Calculated properties

formula & space group & system & method & remark & result & experiment \\
\hline
ordered LaPd$_{2}$Sn$_{1.5}$Si$_{0.5}$ & P$\bar{4}$m2, #115 & - & DFT (PBEsol) & - & bulk modulus 109 GPa & - \\
Rb$_{2}$K$_{2}$SnBi$_{2}$ & R$\bar{3}$m, #166 & - & DFT (PBEsol) & - & computed band gap 0.00 eV & - \\
C6H4Se4 & P21/c & on the lattice of C6H4S4 & HSE06+D3 & - & mean distance to the nearest neighbour 1.344 Å; mean distance from the Se site to its 2 nearest neighbours 1.881 Å & - \\
TiNb$_{2}$Si$_{2}$C$_{5}$ & P3m1, #156 & constrained to the ZrNb$_{2}$Si$_{2}$C$_{5}$ lattice & r2SCAN meta-GGA & - & mean distance to the nearest neighbour 1.998 Å; mean distance from the Ti site to its 4 nearest neighbours 2.054 Å & - \\
6H-ZnS & - & (10$\bar{1}$0)-plane biaxial strain: +2%, cell clamped out of plane & vdW-DF & - & energy relative to the unstrained cell 7.252 meV/atom; mean in-plane stress, positive in tension 2.526 GPa & - \\
ordered AlTe$_{0.25}$Se$_{0.5}$S$_{0.25}$ & P3m1, #156 & - & SevenNet-l3i5+D3(BJ) (machine-learned potential) & - & bulk modulus 23 GPa & - \\
Ni2Se3 & R-3 & -1.5% biaxial strain in the (0001) plane, other dimensions held & DFT (PBEsol) & - & computed band gap 0.00 eV & - \\
BaZn$_{3}$Si & P4/nmm, #129 & - & SevenNet-0 (machine-learned potential) & doubtful: it relaxed to a cell whose proportions differ from the given one's by over 8%; without LO-TO splitting & highest zone-center phonon frequency 203 cm⁻¹ & - \\
Co$_{4}$AuSn$_{5}$ & P4/mmm, #123 & constrained to the Co$_{4}$AuGa$_{5}$ lattice & DFT (PBEsol) & - & reflectance at 589 nm 53.69 %; refractive index at 589 nm 2.420; extinction coefficient at 589 nm 3.034; refractive index at 193 nm 2.626; extinction coefficient at 193 nm 2.363 & - \\
NiSn & C2/m & - & optB86b-vdW & - & density of states within about 0.2 eV of the Fermi level 0.361 states/eV per atom & - \\
MnCo$_{7}$ & I4/mmm, #139 & - & DFT (PBEsol) & - & formation energy 0.11 eV per atom & - \\
Sr2ScTaO6 & P4/mmm & +1.5% uniaxial strain along [001], other dimensions held & rSCAN & - & computed smallest direct gap 1.923 eV & - \\
LuCuZnAs$_{2}$ & P3m1, #156 & - & PBEsol+D3 & doubtful: it includes the strain energy of another functional's geometry & formation energy -0.61 eV per atom & - \\
MoRuIrO$_{6}$ & P3m1, #156 & (0001) plane strained biaxially by -1.2% & DFT-LDA & - & net magnetic moment 0.19 μB per atom & - \\
monoclinic NaHO & - & - & HSE06 hybrid DFT & - & computed smallest direct gap 4.615 eV; shear modulus (Hill average) 15.44 GPa; Young's modulus (Hill average) 36.95 GPa; Poisson's ratio (Hill average) 0.197; longitudinal speed of sound in a polycrystal 4.513 km/s; transverse speed of sound in a polycrystal 2.774 km/s & - \\
LaLuCu$_{2}$O$_{6}$ & R32, #155 & - & DFT (PBEsol) & - & formation energy -2.05 eV per atom & - \\
LiBaCa$_{3}$B$_{3}$N$_{6}$ & R$\bar{3}$m, #166 & constrained to the LiBaSr$_{3}$B$_{3}$N$_{6}$ lattice & DD-r²SCANH & - & computed band gap 4.14 eV & - \\
Mg2VO3 & Immm & +2% uniaxial strain along [010] & HSE06 hybrid DFT & - & lattice constant a 2.955 Å; lattice constant b 4.338 Å; lattice constant c 9.011 Å; density 4.242 g/cm³; mean distance to the nearest neighbour 2.087 Å; shortest distance from O to its first shell of neighbours 2.066 Å & - \\
He & Fm$\bar{3}$m, #225 & under 4 GPa pressure & r²SCAN+D3(BJ) & - & mean electron effective mass 0.85 electron masses & - \\
Ta$_{3}$Mo$_{4}$ & I4/mmm, #139 & constrained to the Ta$_{3}$V$_{4}$ lattice & HSE06 hybrid DFT & - & density of states within about 0.2 eV of the Fermi level 0.421 states/eV per atom & - \\
Sn2Ge2SeSTe2 & Pm & at 1 GPa & PET-OMat-S (machine-learned potential) & - & volume 27.0 Å³ per atom & - \\
In3GaPAs3 & Cm & - & BEEF-vdW & - & volume 27.8 Å³ per atom & - \\
Mg$_{2}$C$_{3}$ & Pnnm, #58 & - & r2SCAN meta-GGA & - & formation energy -0.02 eV per atom & formation enthalpy 79.5 kJ/mol (298 K) \\
WB$_{2}$ & R$\bar{3}$m, #166 & - & HSE06 hybrid DFT & - & volume 9.5 Å³ per atom & WB2 (P6/mmm): volume 8.03 Å³/atom (diffraction) \\
MgCN$_{2}$ & R$\bar{3}$m, #166 & (11$\bar{2}$0) plane strained biaxially by -0.5% & DFT-LDA & doubtful & mean electron effective mass 0.93 electron masses & - \\
Y$_{3}$Ru$_{2}$Sn & P4/mmm, #123 & - & DFT-LDA & - & volume 20.6 Å³ per atom & - \\
TlBiS$_{2}$ & R3m, #160 & - & DFT (PBEsol) & - & formation energy -0.41 eV per atom & - \\
Mg$_{2}$LaBiO$_{6}$ & R3, #146 & - & DFT (PBEsol) & - & volume 12.6 Å³ per atom & - \\
TiNi$_{2}$Pt & P4/mmm, #123 & - & PET-OMat-S (machine-learned potential) & - & formation energy -0.65 eV per atom & - \\
TaTiIr6 & P-6m2 & - & DFT (PBEsol) & - & volume 14.4 Å³ per atom & - \\
Li$_{3}$POSe$_{3}$ & Cm, #8 & - & DFT-LDA & doubtful: it includes the strain energy of another functional's geometry & formation energy -1.20 eV per atom & - \\
Ag$_{3}$NbSeTe$_{3}$ & R3m, #160 & ordering with Cm symmetry, 50% of pairs unlike & DFT-LDA & doubtful: it includes the strain energy of another functional's geometry & energy relative to the R3m order -0.015 meV/atom & - \\